First-principles data

BLYP run on Ni5Ti (Cmmm), -3% uniaxial strain along [001] finished: volume per atom = 12 Å³ per atom
Hartree-Fock run on KNaO (Cmce) finished: volume per atom = 20 Å³ per atom
HISS run on AgAuTi6 (Pm-3) finished: volume per atom = 16 Å³ per atom
HISS run on Ba3NBi (P63/mmc) finished: volume per atom = 34 Å³ per atom
PET-OMAD-S (machine-learned potential) run on shcherbinaite (vanadium pentoxide) finished: volume per atom = 13 Å³ per atom [experiment: volume 12.91 Å³/atom (diffraction)]
r²SCAN run on ordered Zn0.75Hg0.25S (P-43m) finished: volume per atom = 21 Å³ per atom
r2SCAN+SOC run on MoSi4Ta2Ti (Pmm2) finished: volume per atom = 15 Å³ per atom
HISS run on MoO6Sr2W (P-1) finished: volume per atom = 12 Å³ per atom
rVV10 run on stibnite (antimony trisulfide), +4.5% biaxial strain in the (001) plane finished: volume per atom = 27 Å³ per atom [experiment: unstrained Sb2S3 (Pnma): volume 24.36 Å³/atom (diffraction)]
HSEsol run on CrIr3 (Pm-3m) finished: volume per atom = 13 Å³ per atom
r²SCAN run on HfN2Pt3Zr4 (Fmmm) finished: volume per atom = 17 Å³ per atom
r²SCAN run on CsNa2Au3Bi2 (R-3m) finished: volume per atom = 31 Å³ per atom
OFR2 run on ordered ScTe0.5S0.5 (P63/mmc), -1.2% biaxial strain in the (0001) plane finished: volume per atom = 20 Å³ per atom
GGA-PBEsol run on O4Y2Zn (Cmcm) finished: volume per atom = 13 Å³ per atom
SCAN+rVV10 run on diniobium nitride (Nb2N) (R-3m), at 8 GPa finished: volume per atom = 13 Å³ per atom
BEEF-vdW run on ZrIr2Pt (P4/mmm) finished: volume per atom = 16 Å³ per atom
GGA-PBEsol run on HgMgS5Zn3 (R3m) finished: volume per atom = 21 Å³ per atom
r2SCANh run on PbSeTe4Zn4 (R3m) finished: volume per atom = 30 Å³ per atom
PET-OMAD-S (machine-learned potential) run on dolomite-type B2BaO6Sn finished: volume per atom = 13 Å³ per atom
OFR2 run on C2NTi3 (P-3m1) finished: volume per atom = 10 Å³ per atom
r²SCAN run on O8SiTi2Zr (Cmmm) finished: volume per atom = 10 Å³ per atom
r²SCAN run on CsKNaAs (P-3m1) finished: volume per atom = 37 Å³ per atom
r²SCAN run on Ba2SeSr2Te7Ti2 (P1), at 2 GPa finished: volume per atom = 34 Å³ per atom
BLYP run on InIrMgZr (F-43m) finished: volume per atom = 19 Å³ per atom